compound & space group & functional & result & lab value \\
\hline
hexagonal Ti4AuGaN2 & No. 187 & r2SCAN meta-GGA & titanium 3d occupation number per atom 2.7; centre of gravity of the occupied Ti 3d states with respect to the Fermi energy -2.59 eV; gold 5d occupation number per atom 9.6; centre of gravity of the occupied Au 5d states with respect to the Fermi energy -4.95 eV; gallium 4s occupation number per atom 1.2; centre of gravity of the occupied Ga 4s states with respect to the Fermi energy -6.28 eV & - \\
tetragonal Y2RuPt3Ge4 & No. 115 & r2SCAN meta-GGA & N(EF) including spin-orbit coupling 0.34 per eV per atom & - \\
tetragonal Ba4ZrTi3O12 & No. 107 & r2SCAN shifted to the HSE06 gap & refractive index for 589 nm light polarised normal to the c axis 2.27; refractive index for 589 nm light polarised parallel to the c-axis 2.23 & - \\
CaCu9Zn2 & I41/amd & r2SCAN meta-GGA & interband ε2 at 0.5 eV 193; interband ε2 at 0.75 eV 69; interband ε2 at 1 eV 39; interband ε2 at 1.25 eV 22; interband ε2 at 1.5 eV 13; interband ε2 at 2 eV 6.2 & - \\
monoclinic ordered Ga0.5Al0.5F2 & No. 12 & r2SCAN+rVV10 & electron effective mass along b 0.35 m0; effective mass of electrons at an angle of 9° to the crystallographic a axis 1.1 m0; effective electron mass at 9° to the ab-plane normal 3.8 m0 & - \\
triclinic NaNp2Br8 & No. 2 & r2SCAN+rVV10 & cell volume per atom 32.5 Å³/atom & - \\
monoclinic Pd5Te7 & No. 12 & r2SCAN meta-GGA & cell volume per atom 24.4 Å³/atom & - \\
orthorhombic MnAl6 & - & r2SCAN meta-GGA & formation energy from the elements -0.12 eV/atom & formation enthalpy -86.65 kJ/mol \\
tetragonal NbPt9Zn2 & No. 123 & r2SCAN meta-GGA & plasma frequency ωp 4.05 eV; Fermi velocity vF (rms) 3.81 ×10⁵ m/s; ρλ 12.6 ×10⁻¹⁶ Ω m²; minimum plasma frequency 3.49 eV; maximum Drude plasma frequency 4.31 eV; resistivity–mean free path product along the best axis 11.0 ×10⁻¹⁶ Ω m² & - \\
monoclinic calcium tellurate & No. 14 & r2SCAN meta-GGA & formation energy from the elements -1.93 eV/atom & - \\
orthorhombic Sr3Ag2Bi3 & No. 63 & r2SCAN+rVV10 & silver 4d occupation number per atom 9.9; centre of gravity of the occupied Ag 4d states with respect to the Fermi energy -4.97 eV; bismuth 6s occupation number per atom 1.8; centre of gravity of the occupied Bi 6s states with respect to the Fermi energy -10.87 eV; bismuth 6p occupation number per atom 4.4; centre of gravity of the occupied Bi 6p states with respect to the Fermi energy -2.18 eV & - \\
triclinic C13H9AlBCl6N & No. 2 & r2SCAN+rVV10 & principal EFG component Vzz at the N site -4.22 ×10²¹ V/m²; ηQ(N) 0.77; size of the N NMR quadrupolar coupling CQ 2.08 MHz; max. NQR freq. (N) 1.97 MHz; principal EFG component Vzz at the Al site 0.46 ×10²¹ V/m²; ηQ(Al) 0.81 & - \\
monoclinic RuOsP4 & No. 10 & r2SCAN meta-GGA & average Ru Bader charge 0.18 e; average Os Bader charge 0.15 e; average P Bader charge -0.08 e & - \\
orthorhombic Ca3Pd3Tl2Pb & No. 38 & r2SCAN meta-GGA & reflectivity (450 nm) 52 %; reflectivity (550 nm) 63 %; reflectivity (633 nm) 65 %; reflectivity (650 nm) 66 % & - \\
Ba5Ga2Bi & I4/mcm & r2SCAN meta-GGA & average Ba Bader charge 1.03 e; average Ga Bader charge -1.54 e; average Bi Bader charge -1.97 e & - \\
tetragonal LaYSbO2 & No. 107 & r2SCAN meta-GGA & principal EFG component Vzz at the Sb site -36.2 ×10²¹ V/m²; ηQ(Sb) 0.00; size of the Sb NMR quadrupolar coupling CQ 476 MHz; max. NQR freq. (Sb) 143 MHz; principal EFG component Vzz at the O site -1.28 ×10²¹ V/m²; ηQ(O) 0.41 & - \\
cubic SrPd3Hf4O12 & No. 204 & r2SCAN meta-GGA & elastic tensor component C11 382 GPa; elastic tensor component C12 134 GPa; elastic tensor component C44 86.2 GPa & - \\
rhombohedral Cu3TiTe3Se & No. 160 & r2SCAN+rVV10 & interband ε2 at 0.5 eV 8.6; interband ε2 at 0.75 eV 4.0; interband ε2 at 1 eV 3.9; interband ε2 at 1.25 eV 3.0; interband ε2 at 1.5 eV 1.9; interband ε2 at 2 eV 6.1 & - \\
tetragonal YScO2S & No. 99 & r2SCAN meta-GGA & bulk-to-shear modulus ratio 2.77; longitudinal acoustic velocity 6.41 km s⁻¹; shear-wave speed cs 3.17 km s⁻¹; average speed of sound 3.56 km s⁻¹; TD 412 K; minimal lattice thermal conductivity (k_min) 1.1 W m⁻¹ K⁻¹ & - \\
full-Heusler LuPd2Sn & - & r2SCAN meta-GGA & lutetium 5d occupation number per atom 2.1; centre of gravity of the occupied Lu 5d states with respect to the Fermi energy -3.16 eV; lutetium 4f occupation number per atom 14; centre of gravity of the occupied Lu 4f states with respect to the Fermi energy -5.02 eV; palladium 4d occupation number per atom 9.3; centre of gravity of the occupied Pd 4d states with respect to the Fermi energy -3.40 eV & - \\
tetragonal Mg4MnTe5 & No. 82 & r2SCAN+rVV10 & elastic tensor component C16 5.1 GPa & - \\
orthorhombic CaPd3Si2 & No. 74 & r2SCAN meta-GGA & reflectivity (450 nm) 44 %; reflectivity (550 nm) 44 %; reflectivity (633 nm) 39 %; reflectivity (650 nm) 40 % & - \\
cubic VMnIrAl & No. 216 & r2SCAN meta-GGA & CIE L* 84; a* value -1; color parameter b* 3; chroma (C*ab) 3 & - \\
monoclinic KMnVTe3 & No. 11 & r2SCAN+rVV10 shifted to the HSE06 gap & refractive index along the b axis at 589 nm 2.87; refractive index at 589 nm for light polarized at 54° to a 2.97; refractive index n for 589 nm light polarised at 24° to the c axis 3.18 & - \\